Ta2Nb2VN5 (#187), -3% biaxial strain in the (0001) plane by PET-OMAD-S (machine-learned potential) → mean atomic volume 9.8 Å³/atom
Al5As3Se3 (Pmm2) by SCAN+rVV10 → computed minimum vertical band gap 1.603 eV
HfSn2S6, freestanding sheet, +4.8% biaxial strain in its plane by DFT (PBEsol) → valence band maximum below the vacuum level 6.74 eV
RbCoBiCl6 (P312), spins alternating (0001) planes by DFT (PBEsol) → mean atomic volume 30.6 Å³/atom
Ag8Al (#12) by PET-OMat-S (machine-learned potential) → bulk elastic modulus 89 GPa
Rb2KNF6 (#225) by DFT (PBEsol) → bulk elastic modulus 41 GPa
C34H44 (#2) by vdW-DF2 → computed minimum vertical band gap 1.546 eV
SnIn6Te10 (#166), on the lattice of SnSb6Te10 by SG4 → average DOS within approximately ±0.4 eV of the Fermi level 0.421 states/eV per atom
U2RuGa8 (#123) by DFT (PBEsol) (remark: not the ground state; doubtful) → highest spin magnetic moment among all atomic sites 1.533 Bohr magnetons
FePt2 (#141), spins alternating (110) planes by DFT (PBEsol) → net magnetization 0.00 μ_B/atom
Hg4Mg2SeTe5 (Cm) by HLE16 → computed minimum vertical band gap 0.645 eV
cubic K2SiF6 (Fm-3m) by r2SCAN meta-GGA → computed E_g 8.67 eV; vs measured: optical gap 9.6 eV (powder, 7.3 K, exciton peak in synchrotron VUV luminescence excitation spectrum)
VCrN (#162) by DFT-LDA (remark: doubtful: it includes the strain energy of another functional's geometry) → E_f -1.01 eV atom⁻¹
Hg5ZnS2Te4 (#156), -1% uniaxial strain along [1-100] by PET-OMat-S (machine-learned potential) → mean atomic volume 32.2 Å³/atom
Cd2GeSiN4 (#121), +3% biaxial strain in the (001) plane, other dimensions held by mBJ → electron effective mass 0.21 m_e
DyCo3B2 (#191) by DFT (PBEsol) → net magnetization 0.88 μ_B/atom; vs measured: saturation moment per atom 1.267 μB (5 K, SQUID magnetometry)